Ga2GeSiSe2(01-12) slab [No. 166] by r²SCAN+rVV10 -> surface energy 0.88 J m-2
Zr5Cd4PbB8 [R3m] by r2SCAN meta-GGA -> weighted surface energy of the Wulff shape 0.93 J m-2, proportion of the equilibrium particle surface occupied by the dominant facet type 68 %, particle elongation (Gibbs–Wulff construction) 1
Na15LiRh8F48 [No. 143] by r2SCAN meta-GGA (remark: the magnetic order is undecided) -> magnetic moment 0.00 μB/atom
GeS2 [No. 137] by r²SCAN+D4 -> average volume per atom 23.1 Å³ per atom; vs experiment: GeS2 (I-42d): volume 22.88 Å³/atom (diffraction)
ZnAl2GeAs4 [Cmc21] by DD-r²SCANH with spin-orbit coupling -> energy by which the lowest direct gap exceeds the band gap with the DD-r2SCANH functional 0.15 eV
Sc3Hf2TiC4 [No. 156] by r2SCAN meta-GGA -> magnetic moment 0.00 μB/atom
ordered Hf0.75Zr0.25O2 [No. 15] by r2SCAN meta-GGA -> G 47 GPa, tensile modulus 131 GPa
Lu2SCl4 [No. 52] by PBEsol ΔSCF, scaled to measurement -> estimated E_abs (Ce³⁺, lowest 4f→5d) 3.46 eV